DFT results

According to SevenNet-0 (machine-learned potential), O3S4Sr3Ta2 (space group P6_3) has an elastic stiffness coefficient c44 of 22.05 GPa, a Poisson's ratio (Hill) of 0.327, a longitudinal acoustic velocity (polycrystalline average) of 3.749 km s⁻¹, a transverse sound velocity vt of the polycrystalline aggregate of 1.902 km s⁻¹ and a Debye temperature from elastic constants of 229.0 K.
At the DFT (r2SCAN) level, CaGa2Se2Te2 (space group Cccm) shows a lowest zone-centre optic mode frequency (negative when imaginary) of 35.26 1/cm, an orientationally averaged electronic relative permittivity εr,∞ of 7.369 and a direction-averaged n(0) of 2.715.
According to r2SCAN0, LiCN (space group Pnma) (+2.4% shear strain between [001] and [010]) has a theoretical direct band gap of 8.447 eV.
According to DFT (r2SCAN), S4Sr3Zn (space group P4/mmm) has an effective mass of electrons of 0.29 m_0.
According to DFT-PBEsol, CdPbSnTe3 (space group P3m1) has an elastic stiffness coefficient c33 of 65.33 GPa, an elastic stiffness coefficient c44 of 24.14 GPa, a Poisson's ratio (Hill) of 0.322, a longitudinal acoustic velocity (polycrystalline average) of 3.175 km s⁻¹, a transverse sound velocity vt of the polycrystalline aggregate of 1.628 km s⁻¹ and a Debye temperature from elastic constants of 173.9 K.
According to DFT (r2SCAN), Cu2PtSc3 (space group P4/mmm) has an E_f of -0.6 eV atom⁻¹.
According to hybrid DFT (HSE06), AgMoNiRh (space group P4mm) has an electronic density of states near the Fermi level (within about 0.2 eV) of 0.731 states/eV per atom and an average Fermi velocity of 4.267 10⁵ m/s.
According to hybrid DFT (HSE06), a 2D sheet of SbScSe3 (biaxially strained in plane by +0.8%) has a theoretical band gap Eg of 1.6 eV.
Experiment gives Si2Y (P6/mmm) a volume of 17.53 Å³/atom (diffraction). At the DFT (LDA) level, ThSi2-type Si2Y shows a mean atomic volume of 18 Å³/atom.
According to DFT (r2SCAN), V4FeO4 (space group I4/m) has an E_f of -1.5 eV atom⁻¹.
According to TPSS, PdSb3Ta2 (space group P-4m2) has a mean atomic volume of 20 Å³/atom.
At the MACE-MPA-0 (machine-learned potential) level, MnTe (space group P63/mmc) (+2% biaxial strain in the (0001) plane, other dimensions held) shows an E_strained − E_unstrained of 6.176 meV atom⁻¹ and a mean in-plane stress (negative in compression) of 2.021 GPa.